Simulation summary

At the r²SCAN level, a (001) slab of HT-PtTiGe (space group Pnma, #62) (15.0 Å film) shows a calculated band gap of 0.00 eV.
According to HSE, a (001) slab of WNb₁₁ (space group Immm, #71) (9.8 Å film) (remark: doubtful: it includes the strain energy of another functional's geometry) has a surface energy of 2.42 J/m2.
At the r2SCAN-L level, Ag₄YLa₃O₄ (space group I4mm, #107) (remark: doubtful: it includes the strain energy of another functional's geometry) shows an energy of mixing from LaAgO and YAgO in the P4/nmm structure of 6.133 meV/atom.
According to HSE, SnBa₂Te₃ (space group P-3m1, #164) has a lattice constant a of 4.827 Å and a lattice constant c of 11.86 Å.
At the HSE12 level, a (010) slab of Ba₂Se₃ (space group Cmc2₁, #36) (8.8 Å film) shows an ionization energy of 6.05 eV.
According to HSE, a (11-20) slab of CuAlSe₂ (copper aluminum diselenide) (space group R3m, #160) (5.9 Å film) has a calculated band gap of 0.90 eV. In experiments on bulk CuAlSe2 (I-42d), the band gap is 2.67 eV (295 K).
According to SCAN, AlCu₅ (space group P3m1, #156) has a density of states within about 0.4 eV of the Fermi level of 0.299 states/eV per atom.
At the r²SCAN level, Ga substituting for Si in GeSiC (space group I-4m2) (1 in 10) shows a density of states within about 0.4 eV of the Fermi level of 0.102 states/eV per atom.
According to HSE, a (110) slab of AgW₆ (space group C2/m, #12) (8.1 Å film) has a calculated band gap of 0.00 eV.
At the r²SCAN level, In₄Au₃PdZr₄Mg₄ (space group P-43m, #215) shows an energy of mixing from MgZrPdIn and MgZrAuIn in the F-43m structure of -7.803 meV/atom.
At the r2SCAN+rVV10 level, a (11-20) slab of AlNi₄Hf₂Mg (space group P-3m1, #164) (10.3 Å film) shows a surface energy of 2.18 J/m2.
According to r²SCAN, Ta replacing Zn (Ta_Zn) in ZnTe (zinc telluride) (1 in 16) has a lattice constant a of 6.148 Å, a mean distance from the doped site to its 4 nearest neighbours of 2.733 Å and a change in volume per atom of 1.705 %.
At the MS-PBEl level, a (010) slab of Sc₃SiSe₂ (space group Immm, #71) (10.8 Å film) shows a work function of 3.30 eV.
According to r²SCAN, the (001) surface of Y4Ga2N (space group I4/mmm) (7.4 Å film) has a density of states within about 0.2 eV of the Fermi level of 0.522 states/eV per atom.
At the r2SCAN+rVV10 level, a neutral Fe vacancy (V_Fe) (site 2 of 3) in Fe₃NbLi₄O₁₂ (space group P2, #3) (40-atom cell, from the pure elements) (remark: not the ground state; doubtful: it includes the strain energy of another functional's geometry) shows a formation energy of 10.11 eV.
At the HSE12s level, a (010) slab of SnIn₂Pd₂RhY₃ (space group Amm2, #38) (19.7 Å film) shows a calculated band gap of 0.00 eV.
At the mBEEF level, a neutral O self-interstitial (Oᵢ) in Li₂CO₃ (lithium carbonate) (space group P6₃/mcm, #193) (36-atom cell, from the pure elements) (remark: doubtful: it includes the strain energy of another functional's geometry) shows a formation energy of 2.71 eV.
At the rVV10 level, a sheet of HfSn2S2Se4 (space group C2/m) (2 layers) shows an ionization energy of 5.98 eV.
At the r²SCAN level, Cu₉Ag (space group P4/m, #83) shows a lattice constant a of 5.777 Å and a lattice constant c of 3.609 Å.
At the TPSS level, Bi5Sb3O14 (space group P-1) shows a mean electron effective mass of 1.77 m_e.
At the HSE level, a (11-20) slab of SnInCu₆ (space group P-6m2, #187) (8.1 Å film) shows a calculated band gap of 0.00 eV.
According to r2SCAN+D4, As replacing S (As_S) (6-fold site) in InCuSrS₃ (space group Cmcm, #63) (1 in 18) has a largest spin moment on one atom of 0.154 μB.
According to BEEF-vdW, the (010) surface of Cd3Zn2Te5 (space group Cm) (6.7 Å film) has an electron affinity of 3.94 eV.
At the HSE level, a neutral Sc vacancy (V_Sc) in CrSc₂SbO₈ (space group Cmmm, #65) (24-atom cell) shows a net spin moment of the cell of 1 μB, a largest spin moment on one atom of 0.202 μB and a calculated gap between filled and empty levels of 0.200 eV.
According to HSE, Br replacing Se (Br_Se) in Sc₂SeS (space group P6₃/mmc, #194) (1 in 8) has a substitution energy of 1.58 eV.
According to HSE, Zn₃CuPt (space group C2/c, #15) has a density of states within about 0.4 eV of the Fermi level of 0.238 states/eV per atom.
According to HSE, Sn₂Au₂Sr₃ (space group C2/m, #12) (remark: doubtful: it includes the strain energy of another functional's geometry) has a formation energy of -0.70 eV/atom.
According to HSE, S substituting for P (next to 4 Nb and 2 Ta) in TaNbP2 (space group Pc) (12.5% S) has a calculated gap between filled and empty levels of 0.000 eV.
At the HISS level, a (110) slab of HgYb (space group Pm-3m, #221) (15.6 Å film) shows a calculated band gap of 0.00 eV.
According to PBEsol+DMFT, N replacing C (N_C) in V₂TiC₂ (space group Immm, #71) (12.5% N) has a largest lasting moment of a d shell in the paramagnet of 0.116 μB and a largest instantaneous moment of a d shell of 1.771 μB.
At the HISS level, a (001) slab of BiYO₄ (space group P2/c, #13) (5.4 Å film) shows an electron affinity of 5.16 eV.
According to r²SCAN, Au replacing Co (Au_Co) (site 3 of 5) in Co₅Rh₂Ru₃ (space group P3m1, #156) (20% Au) has a lattice constant a of 2.665 Å, a lattice constant c of 21.31 Å, a mean distance from the doped site to its 12 nearest neighbours of 2.795 Å and a change in volume per atom of 6.114 %.